First-principles data

- VPt3 (Pm-3m), +1% uniaxial strain along [111]: HSE calculated band gap 0.00 eV
- beta-magnesium silver antimonide (No. 129), +0.75% biaxial strain in the (100) plane: HSE calculated band gap 0.00 eV [experimental value: unstrained MgAgSb (I-4c2): band gap = 0.16 eV (estimate from experiment)]
- Sc2InYN4 (No. 10): HSE calculated band gap 1.87 eV
- chalcopyrite zinc germanium diphosphide, -0.5% biaxial strain in the (001) plane: DD-RSH-CAM calculated band gap 1.88 eV [experimental value: unstrained ZnGeP2 (I-42d): band gap = 2.2 eV]
- rock-salt indium mononitride (No. 225), -2.4% biaxial strain in the (110) plane: rSCAN calculated band gap 0.60 eV [experimental value: unstrained InN (phase not stated): band gap = 0.7 eV (typical value)]
- Cs2PoI6 (I4/m), +4.5% biaxial strain in the (001) plane, other dimensions held: HSE calculated band gap 2.23 eV
- LiScAlBiO6 (No. 146): GW (G0W0@HSE06) calculated band gap 3.60 eV
- ordered AlP0.6As0.4 (No. 5): r2SCAN+rVV10 calculated band gap 1.79 eV
- WRh6Sn (No. 123): HSE calculated band gap 0.00 eV
- ordered Sc0.25Al0.75N (No. 156), -1% biaxial strain in the (0001) plane: GGA-PBEsol calculated band gap 2.93 eV
- CaClI (C2/m), -3% uniaxial strain along [001]: PBEsol+D3(BJ) calculated band gap 4.07 eV
- NaLi2BiBr6 (No. 148), +0.75% biaxial strain in the (0001) plane: HISS+SOC calculated band gap 3.52 eV
- WTiZr2S8 (C2/m): HSEsol calculated band gap 0.00 eV
- Mo4Al3Pt (No. 42): HSE calculated band gap 0.00 eV
- W4Ru3 (No. 160), on the lattice of W4Mo3: GGA-PBEsol calculated band gap 0.00 eV
- GdCuO2 (P63/mmc), at 1.5 GPa: DD-r2SCANH calculated band gap 4.18 eV
- Al5N2PAs2 (R3m), at 4 GPa: HSE calculated band gap 0.00 eV
- Cs2NaAlCl6 (No. 225): HSE calculated band gap 5.50 eV
- TaBiV2O10 (No. 38), on the lattice of TaNbV2O10: GW (G0W0@r2SCAN) calculated band gap 2.50 eV
- Mg5AsP7 (Cm): HSE calculated band gap 1.03 eV
- wurtzite gallium monoarsenide (No. 186), -1% biaxial strain in the (11-20) plane: SCAN0 calculated band gap 2.16 eV [experimental value: unstrained GaAs (phase not stated): band gap = 1.4 eV (cesiated surface)]
- SrMn2C2 (No. 139): GGA-PBEsol (remark: doubtful: it relaxed to a cell whose proportions differ from the given one's by over 8%) calculated band gap 0.00 eV
- lead(II) metavanadate (No. 12): HSEsol calculated band gap 3.29 eV [experimental value: PbV2O6 (Pnma): band gap = 2.6 eV]
- TiMo3C2P2 (No. 156): r2SCAN+SOC calculated band gap 0.00 eV